## Cu8Fe(100) [#139], 7.6 Å thick
HSE results
remark: not the ground state
work function φ: 4.40 eV

## Mg6RhAg2 [P-3m1], (10-10) surface, 8.0 Å film
vdW-DF results
remark: doubtful
D(E) averaged from about 0.2 eV below to about 0.2 eV above E_F: 0.471 states/eV per atom

## S8Ti2VZr [#2], neutral Ti self-interstitial (Ti(i)), relative to the pure elements, supercell of 36 atoms
r²SCAN results
E_form: -5.52 eV

## Ga2PtZr(001) [#62], 9.8 Å thick
GGA-PBEsol results
D(E) averaged from about 0.2 eV below to about 0.2 eV above E_F: 0.580 states/eV per atom

## Ga6Mn5(001) [#71], 17.7 Å thick
HSE12 results
calculated E_gap: 0.00 eV

## C5Hf6N2Ti [#8], neutral vacancy on the N sublattice (V(N)) (next to 6 Hf), relative to the pure elements, supercell of 42 atoms
PET-MAD-S 1.6 (machine-learned potential) results
E_form: 3.81 eV

## CuHf4Ir3 [#139], Zr-for-Hf substitution (Zr(Hf)), 12.5% Zr doping
HISS results
D(E) averaged from about 0.4 eV below to about 0.4 eV above E_F: 0.373 states/eV per atom

## Cu4RhTi [#216], neutral vacancy on the Ti sublattice (V(Ti)), 24-atom host supercell
HSE results
D(E) averaged from about 0.4 eV below to about 0.4 eV above E_F: 0.498 states/eV per atom

## BiCu6PS8 [#216]
LDA results
remark: doubtful: it includes the strain energy of another functional's geometry
energy of mixing ΔE_mix (reference states: Cu3BiS4 and Cu3PS4, both in space group P-43m): 45.78 meV atom⁻¹

## Al3CuY3 [#2], Si-for-Al substitution (Si(Al)) (next to 2 Al), 1 of 12 replaced
HSE results
D(E) averaged from about 0.4 eV below to about 0.4 eV above E_F: 0.564 states/eV per atom

## BiSbSc2Ti2 [#107], neutral antisite Sb on the Ti sublattice (Sb(Ti)), relative to the pure elements, supercell of 30 atoms
MS-B86bl results
remark: doubtful: it includes the strain energy of another functional's geometry
E_form: 0.58 eV

## AlCu2FeO4(10-10) [#164], 7.3 Å thick
r2SCAN+rVV10 results
largest atomic spin magnetic moment: 3.975 Bohr magnetons

## Ta5Nb2Ni6, (10-11) film, about 8 Å thick (on the ordered crystal's own axes), with Ti for the outermost Nb
HSE results
D(E) averaged from about 0.2 eV below to about 0.2 eV above E_F: 0.552 states/eV per atom
spin polarisation of the electronic states near the Fermi level: 2.35 %
largest atomic spin magnetic moment: 1.319 Bohr magnetons

## NbPd2 [I4/mmm], (100) surface, 6.7 Å film
HSE results
calculated E_gap: 0.00 eV

## Ge3S3SeSn3Te2 [#8]
GGA-PBEsol results
formation energy from the elements: -0.29 eV atom⁻¹

## La5Pb3Sb [#193], neutral vacancy on the Sb sublattice (V(Sb)), relative to the pure elements, supercell of 36 atoms
HSE results
remark: doubtful: it includes the strain energy of another functional's geometry
E_form: 2.20 eV

## FeMn(11-20) [#166], 6.1 Å thick
PBEsol+DMFT results
calculated E_gap: 0.00 eV

## AgIn2SnSr [#107]
PET-OMat-S (machine-learned potential) results
volume: 27.9 Å^3/atom

## alpha-cristobalite GeO2
HSE results
calculated minimum direct band gap: 5.498 eV
lab value: GeO2 (rutile, P42/mnm): band gap 4.68 eV (10 K, optical absorption)

## CaLaZn [I4mm], (100) surface, 3.6 Å film
WC results
work function φ: 1.95 eV

## Sr2PtPd3Si4 [C222]
r²SCAN results
lattice parameter a: 6.044 Å
lattice constant b: 6.060 Å
lattice parameter c: 10.10 Å

## AlLaZn [#44], neutral antisite Zn on the La sublattice (Zn(La)) (site 1 of 2), 24-atom host supercell
HSE12 results
remark: doubtful: the average over energy may be far from the value at the Fermi level itself, and can even change the other way
D(E) averaged from about 0.4 eV below to about 0.4 eV above E_F: 0.331 states/eV per atom

## AlFeMgO4 [#74]
TPSS results
largest atomic spin magnetic moment: 3.953 Bohr magnetons

## Ag2La5Zn [#140], neutral antisite La on the Ag sublattice (La(Ag)), 32-atom host supercell
MS1 results
D(E) averaged from about 0.4 eV below to about 0.4 eV above E_F: 1.066 states/eV per atom

## Mo3InS3 [P63/m], neutral In interstitial, 28-atom cell, from the pure elements
HSE results
remark: doubtful: it includes the strain energy of another functional's geometry
E_form: 1.06 eV

## Sr3Sc4O9 [R3], Hg substituting for Sc (site 2 of 4), 1 in 8
SevenNet-l3i5 (machine-learned potential) results
substitution energy: 8.82 eV

## AuNi, (001) thin film, approx. thickness 14 Å, Pd instead of the outermost Au
optB86b-vdW results
magnetic moment: 0.38 μB/atom

## Au2BrI, freestanding sheet
r²SCAN results
lattice parameter a: 5.924 Å
lattice constant b: 6.190 Å
vertical distance between the top and bottom atoms: 4.154 Å

## Ba3SrTa2O9 [P-3m1], Rb substituting for Ba (12-fold site), 11.1% Rb
HSE results
calculated largest energy gap near the Fermi level: 4.400 eV
calculated highest occupied to lowest unoccupied eigenvalue gap: 0.043 eV
total spin moment m_s of the cell: 1 Bohr magnetons
largest atomic spin magnetic moment: 0.120 Bohr magnetons

## TiW7 [P4/mmm]
SG4 results
D(E) averaged from about 0.4 eV below to about 0.4 eV above E_F: 0.430 states/eV per atom

## HgTeCl [P-1], sheet, 1 layer
LDA results
hole effective mass (harmonic mean over directions): 0.271 m0

## InAl3Ga2PAs5 [Cm]
r²SCAN results
electron effective mass m*: 0.11 m0